Computed values

We ran r2SCAN on La<sub>2</sub>CuO<sub>4</sub> [#64] and found that its average volume per atom is 14 Å^3/atom. Experimentally, it has a volume of 13.58 Å³/atom (diffraction). When Na<sub>13</sub>Ni<sub>7</sub>O<sub>20</sub> [#10] is calculated with r2SCAN+U, the average volume per atom is 10 Å^3/atom. When EuGd<sub>2</sub>Se<sub>4</sub> [#122] is calculated with PBE, the average volume per atom is 25 Å^3/atom. We ran r2SCAN on Cu2O(SO4) [C2/m] and found that its average volume per atom is 12 Å^3/atom. In the lab, it shows a volume of 11.94 Å³/atom (diffraction). We ran r2SCAN+rVV10 on Ar2K3F3 [I4/mmm] and found that its average volume per atom is 25 Å^3/atom. When KMgAlF<sub>6</sub> [#129] is calculated with r2SCAN, the average volume per atom is 13 Å^3/atom. We ran r2SCAN+U on Li<sub>2</sub>MnBr<sub>4</sub> [#65] and found that its average volume per atom is 24 Å^3/atom. When MgFeOF<sub>3</sub> [#9] is calculated with r2SCAN+U, the average volume per atom is 11 Å^3/atom. When RbSiBO<sub>4</sub> [#173] is calculated with PBE, the average volume per atom is 13 Å^3/atom. When KWF7 [R3m] is calculated with HSE06, the average volume per atom is 20 Å^3/atom. When Li<sub>7</sub>Pr<sub>2</sub>C [#129] is calculated with r2SCAN+rVV10, the average volume per atom is 23 Å^3/atom. We ran r2SCAN on Fe<sub>3</sub>Cr<sub>5</sub>O<sub>12</sub> [#146] and found that its average volume per atom is 10 Å^3/atom. When LaMgAg<sub>2</sub> [#166] is calculated with r2SCAN, the average volume per atom is 24 Å^3/atom. We ran r2SCAN on SmPaO4 [I41/amd] and found that its average volume per atom is 13 Å^3/atom. When beta′-LiNiPO<sub>4</sub> is calculated with r2SCAN, the average volume per atom is 10 Å^3/atom. In experiments on LiNiPO4 (Pnma), the volume is 9.81 Å³/atom (diffraction). We ran HSE06 on NaLiSiN<sub>2</sub> [#46] and found that its average volume per atom is 13 Å^3/atom. When ErPdGa<sub>2</sub> [#63] is calculated with PBE, the average volume per atom is 18 Å^3/atom. When CaTe [#216] is calculated with HSEsol, the average volume per atom is 43 Å^3/atom. In the lab, CaTe (Fm-3m) shows a volume of 31.93 Å³/atom (diffraction). We ran r2SCAN on NbW [#221] and found that its average volume per atom is 17 Å^3/atom. We ran r2SCAN on KOs<sub>2</sub>In<sub>6</sub>Sn<sub>3</sub> [#191] and found that its average volume per atom is 25 Å^3/atom. When Pd<sub>3</sub>Ge [#140] is calculated with r2SCAN, the average volume per atom is 15 Å^3/atom. When LiRuGa2 [Fm-3m] is calculated with r2SCAN, the average volume per atom is 14 Å^3/atom. In the lab, LiRuGa2 (Fm-3m) shows a volume of 14.03 Å³/atom (diffraction). When V3Ge2Si4 [I4/mmm] is calculated with r2SCAN, the average volume per atom is 13 Å^3/atom. We ran r2SCAN on Co<sub>2</sub>H [#164] and found that its average volume per atom is 8 Å^3/atom. When CaMn2N2 [Immm] is calculated with r2SCAN, the average volume per atom is 13 Å^3/atom. We ran r2SCAN+rVV10 on Sm<sub>3</sub>Mg<sub>2</sub>N<sub>5</sub>S<sub>2</sub> [#129] and found that its average volume per atom is 17 Å^3/atom. When CoSiSe [P21/c] is calculated with r2SCAN, the average volume per atom is 15 Å^3/atom. When ReOs3Si3As [R3] is calculated with r2SCAN+rVV10, the average volume per atom is 14 Å^3/atom. When RbMoCl<sub>6</sub> [#8] is calculated with r2SCAN+U, the average volume per atom is 31 Å^3/atom. When (POCl3)(Cl2) [Pc] is calculated with r2SCAN+D4, the average volume per atom is 27 Å^3/atom. We ran HSE06 on Ba<sub>2</sub>Mg(BO<sub>3</sub>)<sub>2</sub> [#166] and found that its average volume per atom is 12 Å^3/atom. Experiment gives it a volume of 12.38 Å³/atom (diffraction). When K<sub>2</sub>Mn<sub>3</sub>Te<sub>4</sub> [#21] is calculated with r2SCAN, the average volume per atom is 32 Å^3/atom.